Simulation summary

Crystal & Space group & Case & expt. & Theory & Remark & Result \\
\hline
Co3NiSiSn & P3m1, #156 & - & - & SevenNet-0 (machine-learned potential) & - & formation energy -0.20 eV/atom \\
AlGa2P2As & P3m1, #156 & - & - & PET-OMat-S (machine-learned potential) & - & shear modulus (Hill average) 45.08 GPa; Young's modulus (Hill average) 111.8 GPa; elastic constant C11 139.2 GPa; elastic constant C12 41.67 GPa; elastic constant C13 33.27 GPa; elastic constant C33 149.9 GPa \\
Ge2HfSnO6 & P4/m, #83 & - & - & PBE & - & calculated band gap 1.65 eV \\
PtIr2Al6 & Pmmm & +1% biaxial strain in the (001) plane & - & PET-OMAD-S (machine-learned potential) & - & energy relative to the unstrained cell 3.559 meV/atom; mean in-plane stress, positive in tension 3.263 GPa \\
HfSn2GeO8 & P2/m & - & - & LDA & doubtful: it includes the strain energy of another functional's geometry & formation energy -2.43 eV/atom \\
MoTaSe4 & P-6m2, #187 & - & - & PBE+D3(BJ) & - & formation energy -0.73 eV/atom \\
In3GaSe2S2 & P3m1 & +1.5% biaxial strain in the (0001) plane & - & PBE+D3(BJ) & - & volume 26.8 Å³/atom \\
WSSe & - & nanosheet, strained -0.75% along both in-plane axes & - & Stillinger-Weber (force field) & - & energy relative to the unstrained cell 1.591 meV/atom; mean in-plane stress, positive in tension -1.167 N/m \\
Al4P3As & Amm2 & - & - & GW (G0W0 from PBE) & - & calculated smallest direct gap 2.167 eV \\
MnTe & Cmc2_1, #36 & - & MnTe (F-43m): Young's modulus 34 GPa (film, nanoindentation on the); MnTe (P63/mmc): Debye temperature 166 K (calorimetric, from heat capacity at 80 to 100 K); MnTe (hexagonal, P63/mmc): longitudinal speed of sound 3.32 km/s (306 K, in 40 kOe magnetic field), transverse speed of sound 1.73 km/s (321 K, in 40 kOe magnetic field) & MACE-MPA-0+D3(BJ) (machine-learned potential) & doubtful & shear modulus (Hill average) 10.49 GPa; Young's modulus (Hill average) 28.29 GPa; Poisson's ratio (Hill average) 0.349; longitudinal speed of sound in a polycrystal 3.062 km/s; transverse speed of sound in a polycrystal 1.475 km/s; elastic Debye temperature 156.4 K \\
Ga2NiRu & P4/mmm, #123 & shear strain of +4.5% between the [100] and [001] directions & - & r²SCAN & - & density of states at the Fermi level 0.303 states/eV per atom; mean Fermi velocity 5.976 10⁵ m/s \\
SnC2Si9 & P3 & +2% biaxial strain in the (0001) plane, other dimensions held & - & HSE06@PBE & - & calculated smallest direct gap 1.811 eV \\
ZnSnO2 & P4mm, #99 & at p = 1.5 GPa & - & LDA & - & hole mass (harmonic mean over directions) 0.811 m_e \\
LiLaBi2 & P4/nmm & +1.5% uniaxial strain along [110] & - & PBEsol & - & calculated band gap 0.00 eV \\
CrNaSe2 & R-3m, #166 & - & ordered moment 2.3 μB (for Cr, neutron diffraction) & LDA & - & largest spin moment on one atom 2.931 μB \\
orthorhombic PbBaO3 & - & uniaxial strain ε = -1.5% along [100] & - & PBE & doubtful: the gap is so narrow that the bands may be inverted & hole mass (harmonic mean over directions) 2.334 m_e \\